Computed values

[HSE06 + SOC] junction between In0.875Al0.125As0.1875P0.8125 and InxAl1−xAs (x = 0.6875), pseudomorphic on InP(110): band offset CBM(In0.6875Al0.3125As) − CBM(In0.875Al0.125As0.1875P0.8125) = -0.0492 eV, band offset VBM(In0.875Al0.125As0.1875P0.8125) − VBM(In0.6875Al0.3125As) = -0.323 eV, calculated band gap of In0.875Al0.125As0.1875P0.8125 = 1.40 eV, calculated band gap of In0.6875Al0.3125As = 1.02 eV
[r2SCAN+rVV10] FePt(100) on a GdGaO3(001) substrate: minimum atom–atom distance between film and substrate = 1.98 Å, interface dipole barrier = 0.0765 eV
[DFT (r2SCAN)] tetragonal SiS2 [I-42d]: volume = 22.4 Å³ per atom [measured: volume = 21.34 Å³/atom (diffraction)]
[r2SCAN+rVV10] R-3m Bi3Se4(0001) on Fm-3m PbSe(111) (remark: this method failed a lab check: work of separation): work of separation = 0.343 J m-2